magnesia (MgO) [R-3m] | GGA-PBEsol | volume: 9 Å³/atom; vs expt.: MgO (Fm-3m): volume = 9.34 Å³/atom (296 K, diffraction)